Calculated properties

Measurements on Pt (Fm-3m) find a plasma energy of 5.1 eV. At the r2SCAN level, Pt (Fm-3m) shows an average DOS within approximately ±0.2 eV of the Fermi level of 1.748 states/eV per atom, a ⟨vF⟩ of 4.362 10⁵ m/s, an orientationally averaged unscreened plasma frequency of 8.800 eV and a direction-averaged ρλ of 3.610 10⁻¹⁶ Ω m². At the PBE level, dolomite-type B2MgO6Sn shows a static relative permittivity of 8.8. At the PBE level, CoNi3Si4 (R3, No. 146) shows an a of 6.370 Å, a unit cell dimension c of 7.740 Å, a crystallographic density Dx of 6.362 g/cc and a mean nearest-neighbour distance of 2.358 Å. At the rSCAN level, CaGe2S5Si (Cm, No. 8) shows a directionally averaged hole effective mass (harmonic mean) of 0.446 m_e. Experiment gives NiSi (Pnma) a highest zone-centre phonon of 398 cm⁻¹ (film, Raman scattering at room temperature). At the PBEsol level, MnP-type NiSi (Pnma) (at 5 GPa) (remark: without LO-TO splitting) shows an ω_max(Γ) of 423 cm⁻¹. According to PBEsol, WMoO6 (P21) (-1% biaxial strain in the (001) plane) has an average volume per atom of 13.9 Å^3/atom. At the r2SCAN level, Ge3S2Te (P-3m1, No. 164) (remark: without LO-TO splitting) shows an ω_max(Γ) of 243 cm⁻¹. According to PBE, Sr2HfNbO6 (P4/mmm) has an average DOS within approximately ±0.2 eV of the Fermi level of 0.245 states/eV per atom. According to PET-MAD-S 1.6 (machine-learned potential), ScY (P-6m2, No. 187) ((0001) plane strained biaxially by -2.4%) (remark: without LO-TO splitting) has an ω_max(Γ) of 160 cm⁻¹. At the PBE level, Co4Fe7Ni3 (P4/mmm, No. 123) (-1% strain applied along the [001] axis) shows a magnetization M of 2.00 Bohr magnetons per atom. At the SevenNet-l3i5+D3(BJ) (machine-learned potential) level, Br2LuO2Sc (P4mm, No. 99) ((001) plane strained biaxially by -2.4%) shows a strain energy Es of 13.10 meV/atom and a mean in-plane normal stress in the tension-positive convention of -4.817 GPa. At the r2SCAN level, Li14Mn2O9 (P-3, No. 147) shows a magnetization M of 0.40 Bohr magnetons per atom.